Calculated properties

Within HSE, FeRuO₄ (#14) is found to have an Eg (HSE06) of 1.34 eV.
copper(II) ferrite (#8) was studied in HSE, where its Eg (HSE06) equals 1.22 eV.
VSiF₆ (#148) was studied in HSE, where its Eg (HSE06) equals 5.02 eV.
Within HSE, Li₅Fe₃Ga₂O₁₀ (#6) is found to have an Eg (HSE06) of 4.74 eV.
Within HSE, Fe3VO6 (Pc) is found to have an Eg (HSE06) of 2.29 eV.
Within HSE, GaCr₂AsO₈ (#44) is found to have an Eg (HSE06) of 1.10 eV.
Within HSE, FeAlO2 (R-3m) is found to have an Eg (HSE06) of 0.00 eV.
Within HSE, goethite (iron(III) oxide-hydroxide) (#62) is found to have an Eg (HSE06) of 3.34 eV.
Co₃Si₄O₁₂ (#12) was studied in HSE, where its Eg (HSE06) equals 3.28 eV.
Na₂Fe₂MoO₅ (#5) was studied in HSE, where its Eg (HSE06) equals 1.77 eV.
Within HSE, bismuth manganese trioxide (#15) is found to have an Eg (HSE06) of 0.38 eV. In experiments on it, the band gap is 0.9 eV (monoclinic distorted perovskite, powder, soft X-ray emission and absorption).
BC2N (Pm) was studied in HSE, where its Eg (HSE06) equals 1.27 eV. In the lab, BC2N (phase not stated) shows a band gap of 2.0 eV.
Within HSE, V5F12 (C2) is found to have an Eg (HSE06) of 1.23 eV.
K2LiOsO6 (Imm2) was studied in HSE, where its Eg (HSE06) equals 2.48 eV.
Within HSE, Ba2CuNbO6 (Fm-3m) is found to have an Eg (HSE06) of 2.01 eV.
Within HSE, LiMoO₂ (#166) is found to have an Eg (HSE06) of 2.85 eV.
vanadium(III) oxyfluoride (#31) was studied in HSE, where its Eg (HSE06) equals 2.21 eV.
Within HSE, NaEuBO₃ (#12) is found to have an Eg (HSE06) of 2.30 eV.
Within HSE, NiRe2O8 (P-3m1) is found to have an Eg (HSE06) of 5.10 eV.
KSrTiOsO₆ (#216) was studied in HSE, where its Eg (HSE06) equals 0.73 eV.
Within HSE, Cs4Ni3F12 (P2/m) is found to have an Eg (HSE06) of 2.53 eV.
Within HSE, LiVF₃ (#36) is found to have an Eg (HSE06) of 4.02 eV.
BaPbCu₂O₄ (#107) was studied in HSE, where its Eg (HSE06) equals 1.52 eV.
Within HSE, Li₄Ni₃F₁₂ (#148) is found to have an Eg (HSE06) of 2.14 eV.
Within HSE, CuPdO₂ (#141) is found to have an Eg (HSE06) of 1.23 eV.
corundum-type V2O3 (R-3c) was studied in HSE, where its Eg (HSE06) equals 1.67 eV. When V2O3 (C2/c) is measured, the band gap is 0.6 eV (at an unstated temperature).
CoTeO₄ (#109) was studied in HSE, where its Eg (HSE06) equals 0.53 eV. Experiment gives CoTeO4 (dirutile-type monoclinic, P21/c) a band gap of 2.42 eV (optical absorption spectroscopy).
Within HSE, SrEuZr2O6 (R32) is found to have an Eg (HSE06) of 1.92 eV.
lanthanum nickel manganese oxide (#14) was studied in HSE, where its Eg (HSE06) equals 2.69 eV. Experiment gives it a band gap of 1.42 eV (monoclinic B-site ordered double perovskite, ceramic, UV-visible absorption).
Within HSE, SrCa₂Mn₆P₆ (#148) is found to have an Eg (HSE06) of 0.79 eV.
La₂NiVO₆ (#14) was studied in HSE, where its Eg (HSE06) equals 2.60 eV.
Na₃Mn₂Sb₃O₁₂ (#1) was studied in HSE, where its Eg (HSE06) equals 3.05 eV.